Simulation summary

RbLaS2 (space group R-3m, No. 166), P-on-S substitution, on 1 of 14 sublattice sites / DFT-PBEsol / cell spin magnetic moment 1 μ_B / maximum local spin moment 0.480 μ_B
(100)-oriented ZrGeO$_{4}$ surface (space group #65), 13.1 Å thick layer / SCAN / conduction band minimum below the vacuum level 6.59 eV
(010)-oriented MnSbS$_{2}$Br surface (space group #12), 5.7 Å thick layer / DFT-PBEsol / conduction band minimum below the vacuum level 4.48 eV
Bi2Sb2Se3Te3, sheet / DFT (r2SCAN) / computed band-gap energy 0.89 eV
(11$\bar{2}$0)-oriented Zn$_{2}$STe surface (space group #160), 8.1 Å thick layer / PET-OMAD-S (machine-learned potential) / specific surface energy 0.25 J/m²
MnS2 (space group Fd-3m) / PET-OMat-S (machine-learned potential) / V/N 18.4 Å^3/atom [measured: MnS2 (Pa-3): volume = 18.76 Å³/atom (diffraction)]
MgZn4S4Se (space group Cm), neutral Se-on-S antisite (site 3 of 4), 30-atom cell, from the pure elements / SevenNet-0+D3(BJ) (machine-learned potential) / E$_{f}$ 0.39 eV
(110)-oriented HfTiSi$_{2}$ surface (space group #11), 12.0 Å thick layer / PW91 (remark: doubtful: it includes the strain energy of another functional's geometry) / specific surface energy 2.12 J/m²